Calculated properties

formula & space group & system & functional & remark & result & experiment \\
\hline
rhombohedral NaScIn$_2$Cl$_6$ & R3 & - & DFT-HSE06 & - & calculated widest gap in the density of states around E$_F$ 4.179 eV; calculated ε(lowest unoccupied) − ε(highest occupied) 4.179 eV & - \\
monoclinic Ge$_5$Si$_7$ & P2 & - & DFT-HSE06 & - & calculated widest gap in the density of states around E$_F$ 1.031 eV; calculated ε(lowest unoccupied) − ε(highest occupied) 1.031 eV & - \\
Dion–Jacobson phase CsSr$_2$Nb$_3$O$_{10}$ & - & neutral O vacancy (5-fold site), 32-atom simulation cell & DFT-HSE06 & doubtful: the k-mesh, or the interpolation on it, may be too coarse & calculated widest gap in the density of states around E$_F$ 2.644 eV; cell spin magnetic moment 0.500 μ_B; largest local spin magnetic moment μ$_{spin}$ 0.173 μ_B & - \\
trigonal BaMnPtO$_6$ & P312 & neutral Pt antisite on the Mn site, 54-atom simulation cell & DFT-HSE06 & - & calculated widest gap in the density of states around E$_F$ 0.739 eV; calculated ε(lowest unoccupied) − ε(highest occupied) 0.739 eV; cell spin magnetic moment 3 μ_B; largest local spin magnetic moment μ$_{spin}$ 2.666 μ_B & - \\
cubic NaBaHfNbO$_6$ & F$\bar{4}$3m & W-for-Nb substitution, 1 out of 4 & DFT-HSE06 & - & calculated widest gap in the density of states around E$_F$ 3.386 eV; calculated ε(lowest unoccupied) − ε(highest occupied) 0.000 eV & - \\
rhombohedral Sb$_2$Te$_3$ & - & Mn-for-Sb substitution, 1 out of 14 & r²SCAN0 & doubtful & calculated widest gap in the density of states around E$_F$ 0.625 eV; calculated ε(lowest unoccupied) − ε(highest occupied) 0.625 eV & undoped Sb2Te3 (R-3m): band gap = 0.3 eV (300 K) \\
monoclinic CaAl$_2$O$_4$ & P2$_1$/m & H-for-O substitution (site 3 of 4), 1 out of 16 & DFT-HSE06 & - & calculated widest gap in the density of states around E$_F$ 5.419 eV; calculated ε(lowest unoccupied) − ε(highest occupied) 1.384 eV; cell spin magnetic moment 1 μ_B; largest local spin magnetic moment μ$_{spin}$ 0.083 μ_B & - \\
rutile PbO$_2$ & - & Rh-for-Pb substitution, 1 out of 8 & DFT-HSE06 & doubtful: the moment doesn't fit the electron count, so bands are partly filled on this k-mesh & calculated widest gap in the density of states around E$_F$ 0.312 eV; calculated ε(lowest unoccupied) − ε(highest occupied) 0.000 eV; cell spin magnetic moment 1.25 μ_B; largest local spin magnetic moment μ$_{spin}$ 0.828 μ_B & undoped PbO2 (β, P42/mnm): optical gap = 1.7 eV \\
wolframite-type MgMoO4 & P2/c & - & DD-r²SCANH & - & calculated widest gap in the density of states around E$_F$ 4.933 eV; calculated ε(lowest unoccupied) − ε(highest occupied) 4.933 eV & MgMoO4 (C2/m): optical gap = 4.97 eV (the energy at which the edge's Urbach tails converge, from 100 to 500 K, by optical absorption, on a single crystal) \\
monoclinic Ag$_2$In$_2$SiS$_6$ & Cc & neutral Si antisite on the S site (site 2 of 6), 44-atom simulation cell & HISS & - & calculated widest gap in the density of states around E$_F$ 1.186 eV; calculated ε(lowest unoccupied) − ε(highest occupied) 1.186 eV & undoped Ag2In2SiS6 (Cc): optical gap = 2.06 eV (single crystal, 200 K) \\
Rb4KF5 & Immm & neutral K interstitial, 30-atom cell & r²SCAN+D3(BJ)-ATM & - & calculated widest gap in the density of states around E$_F$ 6.315 eV; calculated ε(lowest unoccupied) − ε(highest occupied) 0.000 eV & - \\
orthorhombic Rb$_2$SbF$_5$ & Cmcm & Pb-for-Sb substitution, 1 out of 4 & B3LYP & - & calculated widest gap in the density of states around E$_F$ 4.385 eV; calculated ε(lowest unoccupied) − ε(highest occupied) 1.951 eV; cell spin magnetic moment 1 μ_B; largest local spin magnetic moment μ$_{spin}$ 0.178 μ_B & - \\
Sn3Ge4Se2Te5 & Cm & - & DFT-HSE06 & - & calculated widest gap in the density of states around E$_F$ 0.226 eV; calculated ε(lowest unoccupied) − ε(highest occupied) 0.226 eV & - \\
CaMgSbI & - & Bi-for-Ca substitution in a sheet, 1 out of 8 & PBEsol+D3(BJ) & doubtful: the moment doesn't fit the electron count, so bands are partly filled on this k-mesh & calculated widest gap in the density of states around E$_F$ 0.924 eV; calculated ε(lowest unoccupied) − ε(highest occupied) 0.000 eV & - \\
Rb3KAu2Sb2 & Pm & Sr substituting for Rb (site 1 of 3), 1 in 12 & optB88-vdW & - & calculated widest gap in the density of states around E$_F$ 0.991 eV; calculated ε(lowest unoccupied) − ε(highest occupied) 0.000 eV & - \\
Tl3FeCl5 & Fmmm & - & DFT-HSE06 & doubtful & calculated widest gap in the density of states around E$_F$ 3.160 eV & - \\